Calculated properties

CmBO3 (space group Pnma) was studied in PBE+U (remark: without LO-TO splitting), where its top zone-centre optical mode equals 1354 cm⁻¹.
Within r²SCAN, RuSi4P4 (space group P1) (remark: without LO-TO splitting) is found to have a top zone-centre optical mode of 523 cm⁻¹.
CsPt2O3 (space group P-3m1) was studied in r2SCAN+rVV10 (remark: without LO-TO splitting), where its top zone-centre optical mode equals 573 cm⁻¹.
Within r²SCAN, Ba2HfO4 (space group I4/mmm) (remark: without LO-TO splitting) is found to have a top zone-centre optical mode of 544 cm⁻¹.
perovskite LuGaO3 (space group Pnma) was studied in LDA (remark: without LO-TO splitting), where its top zone-centre optical mode equals 673 cm⁻¹.
Within r²SCAN, strontium metatantalate (SrTa2O6) (space group P63/mcm) (remark: without LO-TO splitting) is found to have a top zone-centre optical mode of 768 cm⁻¹.
YbZrF6 (space group Fm-3m) was studied in r²SCAN (remark: without LO-TO splitting), where its top zone-centre optical mode equals 564 cm⁻¹.
Within r²SCAN, potassium azide (KN3) (space group R-3m) (remark: without LO-TO splitting) is found to have a top zone-centre optical mode of 2143 cm⁻¹. In experiments on KN3 (I4/mcm), the highest zone-centre phonon is 2030 cm⁻¹ (powder, IR spectroscopy).
potassium scandium diphosphate (KScP2O7) (space group P312) was studied in r²SCAN (remark: without LO-TO splitting), where its top zone-centre optical mode equals 1099 cm⁻¹.
NaSi (space group P-43n) was studied in r²SCAN (remark: without LO-TO splitting), where its top zone-centre optical mode equals 502 cm⁻¹. Experiment gives NaSi (C2/c) a highest zone-centre phonon of 480 cm⁻¹ (powder, Raman at ambient conditions).
NaHg2O2I (space group P6222) was studied in r2SCAN+rVV10 (remark: without LO-TO splitting), where its top zone-centre optical mode equals 598 cm⁻¹.
Within PBE+U+D3, α-molybdenum trichloride (remark: without LO-TO splitting) is found to have a top zone-centre optical mode of 317 cm⁻¹.
Within r²SCAN, LaSc(BO3)2 (space group R-3c) (remark: without LO-TO splitting) is found to have a top zone-centre optical mode of 1246 cm⁻¹.
lithium cyanide (LiCN) (space group P63mc) was studied in r²SCAN (remark: without LO-TO splitting), where its top zone-centre optical mode equals 2158 cm⁻¹.
Within PBEsol+U, CsCoBr3 (space group P63/mmc) (remark: without LO-TO splitting) is found to have a top zone-centre optical mode of 219 cm⁻¹.
Ag5(HF2)2F8 (space group C2/m) was studied in PBEsol (remark: without LO-TO splitting), where its top zone-centre optical mode equals 1625 cm⁻¹.
Within HSE06, MgAl2O(BO3)2 (space group R-3c) (remark: without LO-TO splitting) is found to have a top zone-centre optical mode of 1303 cm⁻¹.
Within r²SCAN, HfSeS (space group R-3m) (remark: without LO-TO splitting) is found to have a top zone-centre optical mode of 313 cm⁻¹.
Within r2SCAN+rVV10, calcium bromide (CaBr2) (space group C2/c) (remark: without LO-TO splitting) is found to have a top zone-centre optical mode of 229 cm⁻¹.
Within r2SCAN+rVV10, SnP4F2 (space group Pm) (remark: without LO-TO splitting) is found to have a top zone-centre optical mode of 468 cm⁻¹.
Within r2SCAN+rVV10, BeGeF4 (space group P21/m) (remark: without LO-TO splitting) is found to have a top zone-centre optical mode of 854 cm⁻¹.
Cs4BiBr3 (space group C2/m) was studied in r2SCAN+rVV10 (remark: without LO-TO splitting), where its top zone-centre optical mode equals 128 cm⁻¹.
LaCoO3 (space group P-1) was studied in PBEsol+U (remark: without LO-TO splitting), where its top zone-centre optical mode equals 668 cm⁻¹. When LaCoO3 (R-3c) is measured, the highest zone-centre phonon is 677 cm⁻¹ (Raman).
Within r2SCAN+rVV10, ThSeS (space group Pnma) (remark: without LO-TO splitting) is found to have a top zone-centre optical mode of 310 cm⁻¹.